As measured, PbTiO3 (P4mm) has a static permittivity of 200 (tetragonal perovskite, 298 K). GGA-PBEsol gives tetragonal PTO a static dielectric constant of 77.7. GGA-PBEsol gives monoclinic Y₃In₂Al₃N₈ (Cm) a shortest distance from N to its first shell of neighbours of 2.058 Å and a longest distance from N to its first shell of neighbours of 2.480 Å. GGA-PBEsol predicts that a 2D sheet of SnZnO₂ has a calculated band gap of 1.10 eV. As measured, CuAlO2 (R-3m) at ambient pressure has a volume of 10.04 Å³/atom (diffraction). PBE+D3 gives rhombohedral CuAlO₂ (cuprous aluminate) (R3m) (1.5 GPa) a volume of 11.1 Å³ per atom. r²SCAN gives rhombohedral Sc₂InGaO₆ (R3) (under uniaxial strain of +1.5% in the [11̄00] direction) a static dielectric constant of 16.7. GGA-PBEsol predicts that SnSi4C5 (P3m1) (+0.75% biaxial strain in the (0001) plane) has a mean electron effective mass of 0.33 electron masses. rev-vdW-DF2 predicts that orthorhombic CuGaO₂ (copper gallium oxide) (Cmc2₁) ((001)-plane biaxial strain: -1.5%) has a density of states within about 0.2 eV of the Fermi level of 0.401 states/eV per atom, an energy relative to the unstrained cell of 2.290 meV/atom and a mean in-plane stress, positive in tension of -1.727 GPa. As measured, unstrained GaN (P63mc) has a volume of 11.52 Å³/atom (diffraction). vdW-DF-cx gives wurtzite gallium(III) nitride (P6₃mc) (under uniaxial strain of +1% in the [112̄0] direction) a volume of 11.7 Å³ per atom. Experimentally, unstrained ZnS (phase not stated) has an electron mass of 0.28 m_e (300 K). GGA-PBEsol predicts that 18R-zinc sulphide (R3m) (under uniaxial strain of +1% in the [0001] direction) has a mean electron effective mass of 0.17 electron masses. PET-MAD-S 1.6 (machine-learned potential) gives tetragonal TlInSSe (P4/mmm) ((100)-plane biaxial strain: +3.6%) a volume of 25.8 Å³ per atom. SevenNet-l3i5 (machine-learned potential) gives Cu2InScO4 (P-3m1) a shear modulus (Hill average) of 37.79 GPa, a Young's modulus (Hill average) of 103.1 GPa, an elastic constant C11 of 162.9 GPa, an elastic constant C12 of 71.81 GPa, an elastic constant C13 of 99.63 GPa and an elastic constant C33 of 353.6 GPa. GGA-PBEsol predicts that TiAl3-type VPd₃ (biaxially strained by +2.4% in the (001) plane, cell otherwise fixed) has a net magnetic moment of 0.14 μB per atom. MACE-MPA-0 (machine-learned potential) predicts that GdZn3 (Pmmm) (remark: not the ground state) has a formation energy of -0.20 eV per atom. GGA-PBEsol predicts that tetragonal NbZrGe₂O₈ (P4̄m2) (4.5 GPa) has a lattice constant a of 3.438 Å, a lattice constant c of 10.39 Å, a density of 6.183 g/cm³, a mean distance to the nearest neighbour of 1.940 Å, a shortest distance from O to its first shell of neighbours of 1.896 Å and a longest distance from O to its first shell of neighbours of 1.992 Å. LAK predicts that orthorhombic B₃AlP₂Sb₂ (Amm2) has a density of states within about 0.2 eV of the Fermi level of 0.142 states/eV per atom. GGA-PBE gives monoclinic NaLiNi₂O₄ (C2/m) a largest spin moment on one atom of 0.717 μB.